Compound & Space group & Case & Theory & Result & expt. \\
\hline
Sr2ZrRuO6 & I4/m & - & HSE & largest single-site spin moment (m$_{max}$) 1.510 Bohr magnetons & - \\
NiSi$_3$P$_4$ & I$\bar{4}$2m & at 4 GPa & MACE-MPA-0 (machine-learned potential) & volume per atom 16.8 A^3/atom & NiSi3P4 (I-42m) at ambient pressure: volume = 17.22 Å³/atom (diffraction) \\